At the DFT (PBEsol) level, Co1 P1 [No. 109] shows a mass per unit volume of 6.512 g/cm³, a mean nearest-neighbour distance of 2.258 Å, an a-axis length of 2.863 Å, a unit cell dimension c of 11.19 Å and an average nearest-neighbor distance at the 6-coordinate Co site of 2.271 Å. Measurements on Co1 P1 (MnP type, Pnma) find a density of 6.24 g/cm³. At the r2SCAN meta-GGA level, C4 Hf3 Nb1 [No. 47] shows a mass per unit volume of 11.61 g/cm³, a mean nearest-neighbour distance of 2.285 Å, an a-axis length of 3.246 Å, a length of lattice vector b of 4.588 Å, a unit cell dimension c of 6.498 Å and an average nearest-neighbor distance at the 6-coordinate Nb site of 2.279 Å. According to r2SCAN meta-GGA, Ag1 Hg1 P1 Te4 [No. 7] has a mass per unit volume of 6.485 g/cm³, a mean nearest-neighbour distance of 2.585 Å, an a-axis length of 6.992 Å, a length of lattice vector b of 7.217 Å, a unit cell dimension c of 10.90 Å and an angle between the a and c axes of the conventional cell of 127.7 degrees. At the DFT (PBEsol) level, La1 Os2 Si2 [No. 139] shows a mass per unit volume of 10.94 g/cm³, a mean nearest-neighbour distance of 2.563 Å, an a-axis length of 4.188 Å, a unit cell dimension c of 9.966 Å and an average nearest-neighbor distance at the 16-coordinate La site of 3.252 Å. Experiment gives it a = 4.199 Å.